Simulation summary

Crystal, Symmetry, System, Functional, Remark, Result, experimental value
Ge9Sn, I-4, (001)-plane biaxial strain: -1.6%, DFT (r2SCAN), -, calculated min. direct gap 0.225 eV, "Ge0.9Sn0.1 (alloy, Fd-3m): smallest direct gap = 0.53 eV (film, 59 nm, 82 K, photovoltage spectroscopy)"
Ca2ZrPbO6, P21/c, -, DFT (r2SCAN), doubtful, hole effective mass m_h* harmonically averaged over directions 1.242 m₀, -
Mg3Y2Co2, C2/m, +4.5% biaxial strain in the (010) plane, vdW-DF-C09, -, density of electronic states g(E) within roughly 0.2 eV on either side of the Fermi level 0.824 states/eV per atom, -
Ti2Sn, P63/mmc, (10-10)-plane biaxial strain: +2.4%, N12, -, mean atomic volume 18.3 Å³/atom, unstrained Ti2Sn (P63/mmc): volume = 17.81 Å³/atom (diffraction)
Y3Ni2MnAl3, P-62m, -, SevenNet-0 (machine-learned potential), without LO-TO splitting, maximum zone-center phonon frequency (no LO-TO splitting) 275 cm⁻¹, -
TiSnZrS6, P-31c, -, r²SCAN+rVV10, -, hole effective mass m_h* harmonically averaged over directions 0.765 m₀, -
C26H10F2N4S2, P-1, at 4 GPa, HLE17, -, hole effective mass m_h* harmonically averaged over directions 1.307 m₀, -
R-phase BiFeO3, -, (11-20)-plane biaxial strain: -1%, hybrid DFT (HSE06), doubtful, hole effective mass m_h* harmonically averaged over directions 1.720 m₀, -
MnPd8, I4/mmm, (110)-plane biaxial strain: -1%, PET-OMat-S (machine-learned potential), -, mean atomic volume 15.1 Å³/atom, -
C18H10Cl2O2S2, P-1, under an applied pressure of 2 GPa, r²SCAN+D3(BJ), doubtful, electron band mass 4.78 m₀, -
Cs4Se2TeS3, Cc, "62% unlike-species pairs, P1 ordering", AM05, doubtful: it includes the strain energy of another functional's geometry, energy relative to the P1 ordering with 75% unlike pairs -2.866 meV atom⁻¹, -
Ca3MgGe4O12, Pm, -, rigid-ion Morse (force field), -, "G_Hill 108.2 GPa; VRH Young's modulus 278.0 GPa; ν_H 0.284; polycrystalline longitudinal sound velocity 8.417 km s⁻¹; speed of sound (shear waves, polycrystal) 4.620 km s⁻¹; Debye temperature (elastic) 705.5 K", -
Hg2Al3GaTe8, C2, -, DFT (r2SCAN), -, mass per unit volume 5.663 g/cm3; nearest-neighbor distance averaged over all atoms 2.667 Å; a 8.802 Å; b-axis length 11.90 Å; unit cell dimension c 8.807 Å; β (conventional cell) 90.01 degrees, -
TaMo2W3Al2, C2, (001)-plane biaxial strain: -1%, rev-vdW-DF2, -, calculated E_g 0.00 eV, -
Rb3TaCO8, Cm, -, hybrid DFT (HSE06), -, formation energy -1.81 eV per atom, -
Hf3Zr2TiAu6, Cmm2, -, DFT-PBEsol, -, formation energy -0.55 eV per atom, -